Q: What does r²SCAN give for CsO$_6$Os$_2$ (Fd-3m)?
A: The longitudinal speed of sound is 5.81 km/s, the transverse speed of sound is 3.38 km/s and the Debye temperature is 457 K.
Measurements on it find a Debye temperature of 232 K (β-pyrochlore).

Q: What does BLYP give for Pb2O3 (P21/c)?
A: The formation energy is -0.98 eV per atom.
When it is measured, the formation enthalpy is -491.7 kJ/mol (298 K).

Q: What does PET-OMATPES (a learned potential that was trained on r2SCAN), at its own relaxed structure and not DFT's give for Os$_2$Si$_3$ (Pbcn)?
A: The volume is 14.1 Å³ per atom.
Experiment gives it a volume of 13.74 Å³/atom (diffraction).

Q: What does PBE0 give for wakefieldite (CeO$_4$V)?
A: The isotropic shear modulus is 39.9 GPa, the isotropic Young's modulus is 107 GPa, the isotropic Poisson's ratio is 0.348, the elastic constant C11 is 201 GPa, the elastic constant C12 is 37.0 GPa and the elastic constant C13 is 78.9 GPa.

Task: estimate the HSE result for δ-AsNaSe$_2$.
Answer: calculated band gap 1.82 eV
When AsNaSe2 (Pc) is measured, the band gap is 1.75 eV (powder, optical absorption edge).

Task: estimate the r2SCAN0 result for hexagonal CuS (remark: without LO-TO splitting).
Answer: highest zone-center phonon frequency 525 cm⁻¹
As measured, CuS (hexagonal covellite, P63/mmc) has a highest zone-centre phonon of 474.6 cm⁻¹ (powder, nanostructure, Raman spectroscopy).

Task: estimate the revPBE result for Hg$_2$Pt (P4/mmm).
Answer: longitudinal speed of sound 2.77 km/s, transverse speed of sound 1.31 km/s and Debye temperature 149 K
Experimentally, it has a Debye temperature of 167 K (tetragonal, 199Hg Mössbauer recoil-free fraction).

Task: estimate the RPBE result for Co$_3$O$_4$ (Fd-3m).
Answer: elastic constant C33 276 GPa, elastic constant C44 92.2 GPa and elastic constant C66 92.2 GPa